DFT results

Compound  Space group  Case  Method  Remark  Top optical phonon [cm⁻¹]  experimental value
delafossite ScCuO2  R-3m  +0.5% biaxial strain in the (11-20) plane  MACE-MPA-0 (machine-learned potential)  without LO-TO splitting  639  -
rhombohedral ordered In<sub>0.25</sub>Al<sub>0.75</sub>As<sub>0.5</sub>Sb<sub>0.5</sub>  R3m  under biaxial strain of -3% in the (0001) plane  DFT (r2SCAN)  without LO-TO splitting  378  -
NiTeSe4  P-1  -  rVV10  without LO-TO splitting  228  -
orthorhombic Ba<sub>2</sub>SiS<sub>4</sub>  Ama2  -  r2SCAN+D3(BJ)  without LO-TO splitting  526  -
monoclinic Pb<sub>6</sub>SSe<sub>5</sub>  C2/m  under biaxial strain of +1% in the (100) plane  GFN1-xTB (tight binding)  without LO-TO splitting  234  -
Se  C2/m  -  PET-MAD-S 1.6+D3(BJ) (machine-learned potential)  without LO-TO splitting  364  Se (chain-structured selenium, P3121): highest zone-centre phonon 236 cm⁻¹ (powder, Raman spectroscopy)
tetragonal TiMo<sub>7</sub>  P4/mmm  (001)-plane biaxial strain: -3%, cell clamped out of plane  DFT (r2SCAN)  without LO-TO splitting  332  -
Pb4ZnSe2Te3  R3m  -  MACE-MPA-0 (machine-learned potential)  without LO-TO splitting  151  -
zincblende InN  -  pressurized to 2.5 GPa  AM05  without LO-TO splitting  462  InN (F-43m): highest zone-centre phonon 457 cm⁻¹ (film, Raman scattering)
orthorhombic TaTiSi<sub>2</sub>  Pmn2<sub>1</sub>  -  PET-MAD-S 1.6 (machine-learned potential)  without LO-TO splitting  466  -
cubic ordered SrSi<sub>0.5</sub>Ge<sub>0.5</sub>O<sub>3</sub>  Fm-3m  -  DFT (r2SCAN)  without LO-TO splitting  825  -
cubic CaLiYIn  F-43m  in the unit cell of CaLiScIn  DFT (r2SCAN)  without LO-TO splitting  294  -
tetragonal AuO  P4<sub>2</sub>/mmc  -  DFT (PBEsol)  without LO-TO splitting  433  -
trigonal TlPbGaF<sub>6</sub>  P3  -  DFT (r2SCAN)  without LO-TO splitting  524  -
tetragonal CaMgSb  I4/mmm  -  optB88-vdW  without LO-TO splitting  249  -
tetragonal Cd<sub>4</sub>SnTe<sub>5</sub>  I4/mmm  in the unit cell of Ca<sub>4</sub>SnTe<sub>5</sub>  DFT (PBEsol)  without LO-TO splitting  94  -
tetragonal Ta<sub>2</sub>V  P4/nmm  in the unit cell of Ta<sub>2</sub>Mo  DFT (PBEsol)  without LO-TO splitting  210  -
rhombohedral ordered Mg<sub>0.2</sub>Cd<sub>0.8</sub>S<sub>0.2</sub>Se<sub>0.8</sub>  R3m  in the unit cell of MgZn<sub>4</sub>SSe<sub>4</sub>  DFT (r2SCAN)  without LO-TO splitting  387  -
rhombohedral GeC  R-3m  under biaxial strain of -0.5% in the (0001) plane  DFT (r2SCAN)  without LO-TO splitting  935  -
RbPSe3  Immm  -  DFT (PBEsol)  without LO-TO splitting  496  -
orthorhombic In<sub>2</sub>AlBAs<sub>4</sub>  Amm2  -  DFT (r2SCAN)  without LO-TO splitting  521  -
NiAs-type IrSn  P6<sub>3</sub>/mmc  pressurized to 6 GPa  GAM  without LO-TO splitting  175  -
CdO  R3m  -  DFT (r2SCAN)  without LO-TO splitting  460  CdO (rocksalt, Fm-3m): highest zone-centre phonon 262 cm⁻¹ (infrared measurements)
TaTi5C3  P31m  -  PET-OMAD-S (machine-learned potential)  without LO-TO splitting  681  -
kesterite Cu<sub>2</sub>ZnSnS<sub>4</sub>  -  +3% strain along the [001] axis, no transverse cell relaxation  SevenNet-l3i5 (machine-learned potential)  without LO-TO splitting  303  unstrained Cu2ZnSnS4 (I-4): highest zone-centre phonon 352 cm⁻¹ (single crystal, polarised Raman scattering)
orthorhombic CaMgGe  Pnma  -  DFT (r2SCAN)  without LO-TO splitting  274  -
tetragonal TiTaMg<sub>2</sub>  P4/mmm  -  MACE-MPA-0 (machine-learned potential)  without LO-TO splitting  209  -
monoclinic GeTaSi<sub>2</sub>C<sub>3</sub>Sn  Cm  -  DFT (PBEsol)  without LO-TO splitting  773  -
NbRuIrCo  Pmmm  +1.6% biaxial strain in the (001) plane  vdW-DF-C09  without LO-TO splitting  210  -
TiTa5Pt2  P-4m2  -  MACE-MPA-0 (machine-learned potential)  without LO-TO splitting  198  -
LiH  R3m  -4.5% biaxial strain in the (0001) plane, other dimensions held  DFT (r2SCAN)  without LO-TO splitting  1223  unstrained LiH (Fm-3m): highest zone-centre phonon 590.4 cm⁻¹ (zone-centre TO phonon)
hexagonal Cs<sub>2</sub>AgAuTe<sub>2</sub>  P-6m2  uniaxial strain ε = -0.5% along [0001]  PET-OMat-S+D3(BJ) (machine-learned potential)  without LO-TO splitting  141  -